{"compound": "rhombohedral Al3GeSc2", "space_group": "R-3m", "method": "DFT-LDA", "DOS near E_F (about ±0.2 eV) [states/eV per atom]": 0.379}
{"compound": "cubic MgNi4Sc", "space_group": "F-43m", "method": "DFT (PBEsol)", "DOS near E_F (about ±0.2 eV) [states/eV per atom]": 0.825, "G_Hill [GPa]": 75.93, "VRH Young's modulus [GPa]": 195.3, "elastic tensor component C11 [GPa]": 232.0, "elastic tensor component C12 [GPa]": 112.5, "elastic tensor component C44 [GPa]": 89.13}
{"compound": "Ta3W2V", "space_group": "P4/mmm", "method": "DFT (r2SCAN)", "DOS near E_F (about ±0.2 eV) [states/eV per atom]": 1.019, "ħω_p (directional average) [eV]": 6.976, "in-plane Drude plasma frequency [eV]": 7.372, "Drude ħω_p (c-axis component) [eV]": 6.106, "⟨ρλ⟩ (orientational average) [10⁻¹⁶ Ω m²]": 5.969, "resistivity–mean free path product in the basal plane [10⁻¹⁶ Ω m²]": 5.227}
{"compound": "tetragonal Co5Rh", "space_group": "P4/mmm", "system": "in the RhCu5 lattice", "method": "TM", "DOS near E_F (about ±0.2 eV) [states/eV per atom]": 1.054, "spin polarization near the Fermi level [%]": -62.19, "largest local magnetic moment (spin contribution) [μB]": 1.873}
{"compound": "cubic Lu3OY", "space_group": "Pm-3m", "system": "at p = 0.5 GPa", "method": "HSE12s", "DOS near E_F (about ±0.2 eV) [states/eV per atom]": 1.183}
{"compound": "monoclinic TaW3", "space_group": "P2/m", "method": "optB88-vdW", "DOS near E_F (about ±0.2 eV) [states/eV per atom]": 0.355, "avg. Fermi velocity v_F [10⁵ m/s]": 7.671}
{"compound": "tetragonal OV", "space_group": "P4/nmm", "system": "strained +0.75% in shear between [100] and [001]", "method": "hybrid DFT (HSE06)", "remark": "doubtful: the cell may not be fully relaxed", "DOS near E_F (about ±0.2 eV) [states/eV per atom]": 0.472, "avg. Fermi velocity v_F [10⁵ m/s]": 5.002, "strain energy [meV atom⁻¹]": -0.295, "stress in shear [GPa]": -1.013}
{"compound": "tetragonal Cu3Ti4W", "space_group": "P4/mmm", "method": "DFT-LDA", "remark": "doubtful: the smearing may have much effect on the result", "DOS near E_F (about ±0.2 eV) [states/eV per atom]": 1.355, "spin polarization near the Fermi level [%]": -0.25, "largest local magnetic moment (spin contribution) [μB]": 0.234}
{"compound": "hexagonal AgCu2Pt", "space_group": "P-6m2", "method": "DFT (PBEsol)", "DOS near E_F (about ±0.2 eV) [states/eV per atom]": 0.348, "avg. Fermi velocity v_F [10⁵ m/s]": 8.711, "G_Hill [GPa]": 62.94, "VRH Young's modulus [GPa]": 168.7, "elastic tensor component C11 [GPa]": 293.9, "elastic tensor component C12 [GPa]": 143.8}
{"compound": "CuHf2P3", "space_group": "P-4m2", "method": "DFT (PBEsol)", "DOS near E_F (about ±0.2 eV) [states/eV per atom]": 0.342, "G_Hill [GPa]": 55.04, "VRH Young's modulus [GPa]": 146.5, "elastic tensor component C11 [GPa]": 235.2, "elastic tensor component C12 [GPa]": 96.43, "elastic tensor component C13 [GPa]": 103.2}
{"compound": "infinite-layer CaCuO2", "system": "-1.5% uniaxial strain parallel to [110]", "method": "DFT (PBEsol)", "DOS near E_F (about ±0.2 eV) [states/eV per atom]": 0.172, "avg. Fermi velocity v_F [10⁵ m/s]": 6.781, "strain energy [meV atom⁻¹]": 2.563, "uniaxial stress σ (positive in tension) [GPa]": -4.812}
{"compound": "tetragonal HfPd3Zn2", "space_group": "P4/mmm", "method": "hybrid DFT (HSE06)", "DOS near E_F (about ±0.2 eV) [states/eV per atom]": 0.306}
{"compound": "tetragonal Mo2RuTi", "space_group": "I4/mmm", "method": "DFT (PBEsol)", "DOS near E_F (about ±0.2 eV) [states/eV per atom]": 0.500, "G_Hill [GPa]": 108.3, "VRH Young's modulus [GPa]": 283.9, "elastic tensor component C11 [GPa]": 387.3, "elastic tensor component C12 [GPa]": 213.0, "elastic tensor component C13 [GPa]": 153.7}
{"compound": "hexagonal C5Ti3W2", "space_group": "P-6m2", "method": "hybrid DFT (HSE06)", "DOS near E_F (about ±0.2 eV) [states/eV per atom]": 0.322, "spin polarization near the Fermi level [%]": 48.42, "largest local magnetic moment (spin contribution) [μB]": 0.213}
{"compound": "tetragonal Cu3GeS4", "space_group": "I-42m", "system": "in the Ag3GeS4 lattice", "method": "DFT (r2SCAN)", "DOS near E_F (about ±0.2 eV) [states/eV per atom]": 0.830}
{"compound": "orthorhombic AsTeZn", "space_group": "Pmn21", "system": "in the CoAsTe lattice", "method": "r2SCAN+rVV10", "DOS near E_F (about ±0.2 eV) [states/eV per atom]": 0.368}
{"compound": "NiPt", "space_group": "Pm-3m", "system": "on the lattice of NiAl", "method": "DFT (PBEsol)", "DOS near E_F (about ±0.2 eV) [states/eV per atom]": 1.538, "avg. Fermi velocity v_F [10⁵ m/s]": 3.111, "largest local magnetic moment (spin contribution) [μB]": 0.000, "experimental value": "unstrained Ni0.5Pt0.5 (alloy, Fm-3m): ordered moment 0.28 μB (for Ni, magnetic diffuse neutron scattering)"}
{"compound": "In7Zn2", "space_group": "P-31m", "method": "MS-PBEl", "remark": "doubtful", "DOS near E_F (about ±0.2 eV) [states/eV per atom]": 0.337}
{"compound": "rhombohedral CHf2NZr", "space_group": "R3m", "method": "SCAN+rVV10", "DOS near E_F (about ±0.2 eV) [states/eV per atom]": 0.622}
{"compound": "trigonal AsNiTe", "space_group": "P3m1", "method": "r2SCAN+SOC", "DOS near E_F (about ±0.2 eV) [states/eV per atom]": 0.403}
{"compound": "WSi2C3", "space_group": "P3m1", "method": "DFT (r2SCAN)", "DOS near E_F (about ±0.2 eV) [states/eV per atom]": 0.250}
{"compound": "HfZrCo2Zn", "space_group": "Imm2", "system": "+0.75% uniaxial strain along [010]", "method": "DFT-LDA", "DOS near E_F (about ±0.2 eV) [states/eV per atom]": 0.894}
{"compound": "Pd2Au", "space_group": "I4/mmm", "method": "DFT (PBEsol)", "DOS near E_F (about ±0.2 eV) [states/eV per atom]": 1.353, "avg. Fermi velocity v_F [10⁵ m/s]": 3.049}
{"compound": "cubic MgRhRuTi", "space_group": "F-43m", "system": "in the TiRuRhIn lattice", "method": "DFT-LDA", "DOS near E_F (about ±0.2 eV) [states/eV per atom]": 0.659, "avg. Fermi velocity v_F [10⁵ m/s]": 4.570}
{"compound": "tetragonal CaInLa2", "space_group": "P4/mmm", "method": "WC", "DOS near E_F (about ±0.2 eV) [states/eV per atom]": 1.419, "avg. Fermi velocity v_F [10⁵ m/s]": 2.516}
{"compound": "tetragonal LaPdSiZn2", "space_group": "I4mm", "method": "DFT (r2SCAN)", "DOS near E_F (about ±0.2 eV) [states/eV per atom]": 0.373, "ħω_p (directional average) [eV]": 5.206, "in-plane Drude plasma frequency [eV]": 5.163, "Drude ħω_p (c-axis component) [eV]": 5.292, "⟨ρλ⟩ (orientational average) [10⁻¹⁶ Ω m²]": 13.37, "resistivity–mean free path product in the basal plane [10⁻¹⁶ Ω m²]": 12.89}
{"compound": "tetragonal Au2GeTe4Zn", "space_group": "I-42m", "method": "DFT (PBEsol)", "DOS near E_F (about ±0.2 eV) [states/eV per atom]": 0.226, "G_Hill [GPa]": 16.09, "VRH Young's modulus [GPa]": 43.91, "elastic tensor component C11 [GPa]": 67.57, "elastic tensor component C12 [GPa]": 45.79, "elastic tensor component C13 [GPa]": 48.57}
{"compound": "rhombohedral AlZn3", "space_group": "R-3m", "system": "in the Au3Al lattice", "method": "DFT (r2SCAN)", "remark": "doubtful", "DOS near E_F (about ±0.2 eV) [states/eV per atom]": 0.324, "avg. Fermi velocity v_F [10⁵ m/s]": 10.89}
{"compound": "trigonal Mg6Pd2Zn", "space_group": "P-3m1", "method": "HISS", "DOS near E_F (about ±0.2 eV) [states/eV per atom]": 0.247}
{"compound": "trigonal ordered ZrS0.5Se0.5Te", "space_group": "P3m1", "system": "+0.5% uniaxial strain parallel to [11-20]", "method": "vdW-DF-cx", "DOS near E_F (about ±0.2 eV) [states/eV per atom]": 0.217}
{"compound": "trigonal CaMgPd2Si2", "space_group": "P-3m1", "method": "WC", "DOS near E_F (about ±0.2 eV) [states/eV per atom]": 0.412}
{"compound": "orthorhombic Al4Ir3Pt", "space_group": "Pmmm", "method": "DFT (r2SCAN)", "DOS near E_F (about ±0.2 eV) [states/eV per atom]": 0.203}